Simulation summary

Crystal & Space group & Functional & ΔE$_{f}$ [eV per atom] & expt. \\
\hline
Tb3Fe5O12 & Ia-3d & PBE+U & -2.52 & - \\
Zr5Sn3 & P63/mcm & PBE0 & -0.68 & formation enthalpy -0.7379 eV/atom (direct synthesis calorimetry) \\
B11 ZrAg & P4/nmm, tetragonal & DFT-PBE & -0.14 & - \\
cubic HoIr & Pm$\bar{3}$m, cubic & hybrid DFT (HSE06) & -0.96 & formation enthalpy -161 kJ/mol (298 K, high temperature calorimetry) \\
α-B$_{6}$O & - & DFT-PBE & -0.70 & - \\
tetragonal TiAu$_{2}$ & I4/mmm, tetragonal & DFT (r2SCAN) & -0.48 & - \\
hexagonal Re$_{2}$C & P6$_{3}$/mmc, hexagonal & HSE06, corrected for spin-orbit coupling & -0.10 & - \\
orthorhombic Ba$_{2}$GdInTe$_{5}$ & Cmc2$_{1}$, orthorhombic & AM05 & -1.30 & - \\
monoclinic Al$_{2}$Mo$_{3}$O$_{12}$ & P2$_{1}$/c, monoclinic & RPBE & -2.21 & - \\
cubic Laves phase GdIr$_{2}$ & - & DFT (r2SCAN) & -0.83 & formation enthalpy -210 kJ/mol, or -0.71 eV/atom (powder, direct synthesis calorimetry) \\
phenakite-type Li$_{2}$BeF$_{4}$ & - & r2SCAN+D3 & -3.34 & formation enthalpy -2273 kJ/mol (298 K, Kubaschewski's thermochemical tables) \\
TiBe12 & I4/mmm & RPBE & -0.14 & - \\
A15 Nb$_{3}$Al & - & vdW-DF2 & -0.17 & formation enthalpy -77 kJ/mol (powder, 298 K, Knudsen effusion vapour pressure) \\
monoclinic Hg$_{2}$SO$_{4}$ & P2/c, monoclinic & hybrid DFT (HSE06) & -1.02 & formation enthalpy -743.1 kJ/mol (monoclinic, 298 K) \\
MoPt2-type VPt$_{2}$ & - & optB86b-vdW & -0.56 & formation enthalpy -111.6 kJ/mol, or -0.3856 eV/atom (direct synthesis calorimetry at 1473 K) \\
α-Cd$_{3}$As$_{2}$ & I4$_{1}$/acd, tetragonal & r2SCANh & -0.20 & formation enthalpy -42 kJ/mol (solution calorimetry in KBr-bromine) \\